Q: What does HSE06 give for Sr4ZrTi3O12 (Pmmm)?
A: The volume is 12 Å³ per atom.

Q: What does r2SCAN give for orthorhombic Pd3Mg2Y3 (Cmcm, #63)?
A: The volume is 22 Å³ per atom.

Experiment gives CO2 (Pa-3) a volume of 14.82 Å³/atom (150 K, diffraction).
Task: estimate the r2SCAN+rVV10 result for CO2 (Pa-3) (no spin).
Answer: volume 13 Å³ per atom

Q: What does r2SCAN give for CuAu-ordered GaAs0.5P0.5 (P-4m2, #115)?
A: The volume is 21 Å³ per atom.

Task: estimate the r2SCAN result for orthorhombic ZnPdY (Pnma, #62).
Answer: volume 19 Å³ per atom

Q: What does r2SCAN give for orthorhombic In4AgCa (Cmcm, #63)?
A: The volume is 25 Å³ per atom.

Task: estimate the r2SCAN result for tetragonal ZrMg4 (I4/mmm, #139).
Answer: volume 22 Å³ per atom

Q: What does r2SCAN give for orthorhombic RhNb5Ta6 (Immm, #71)?
A: The volume is 18 Å³ per atom.